Simulation summary

## CuP2 [P21/c]
r2SCAN meta-GGA results
r2SCAN electronic dielectric constant: 14.50
expt.: CuP2 (monoclinic, P21/c): electronic permittivity = 10.5 (film, 300 K, spectroscopic ellipsometry)

## Bi4Sb2S9 [C2/c]
r2SCAN meta-GGA results
r2SCAN electronic dielectric constant: 10.02

## Ba2Sn3O8 [C2/m]
r2SCAN meta-GGA results
r2SCAN electronic dielectric constant: 3.52

## CBTS [P3_121]
r2SCAN meta-GGA results
r2SCAN electronic dielectric constant: 7.29
expt.: BaCu2SnS4 (trigonal P31): electronic permittivity = 4.8 (film, spectroscopic ellipsometry)

## TlNbB2O6 [Pna2_1]
r2SCAN meta-GGA results
r2SCAN electronic dielectric constant: 3.76

## NOClF4 [I4cm]
r2SCAN meta-GGA results
r2SCAN electronic dielectric constant: 3.04

## Ga3AsTe2Se [Cm]
r2SCAN meta-GGA results
r2SCAN electronic dielectric constant: 10.40

## Ca2PbO4 [Pbam]
r2SCAN meta-GGA results
r2SCAN electronic dielectric constant: 4.28

## AgIn3As2S2 [P-4m2]
r2SCAN meta-GGA results
r2SCAN electronic dielectric constant: 10.41

## RbNdW2O8 [C2/c]
r2SCAN meta-GGA results
r2SCAN electronic dielectric constant: 4.04

## Ag2BeSnS4 [I-42m]
r2SCAN meta-GGA results
r2SCAN electronic dielectric constant: 6.65

## CdIn2GeN4 [I-42m]
r2SCAN meta-GGA results
r2SCAN electronic dielectric constant: 7.60

## RbNaTe5 [Cm]
r2SCAN meta-GGA results
r2SCAN electronic dielectric constant: 10.03

## Ba7MgAs16S32 [P1]
r2SCAN meta-GGA results
r2SCAN electronic dielectric constant: 6.04

## ZnMoTeO6 [P2_12_12]
r2SCAN meta-GGA results
r2SCAN electronic dielectric constant: 4.51

## MgCd4O5 [P3m1]
r2SCAN meta-GGA results
r2SCAN electronic dielectric constant: 6.12

## potassium sulfite [P-3m1]
r2SCAN meta-GGA results
r2SCAN electronic dielectric constant: 2.40

## Na2CdS2 [Ibam]
r2SCAN meta-GGA results
r2SCAN electronic dielectric constant: 4.14

## SrPbGeO4 [P212121]
r2SCAN meta-GGA results
r2SCAN electronic dielectric constant: 3.97

## ordered Mg0.5Cd0.5GeP2 [I-4]
r2SCAN meta-GGA results
r2SCAN electronic dielectric constant: 9.46

## ZnAlON [Pmc21]
r2SCAN meta-GGA results
r2SCAN electronic dielectric constant: 4.16

## ordered In0.2Al0.8Sb [Imm2]
r2SCAN meta-GGA results
r2SCAN electronic dielectric constant: 10.83

## Na2MgGeO4 [Pc]
r2SCAN meta-GGA results
r2SCAN electronic dielectric constant: 2.59

## Zn5TeSe4 [I-4m2]
r2SCAN meta-GGA results
r2SCAN electronic dielectric constant: 6.73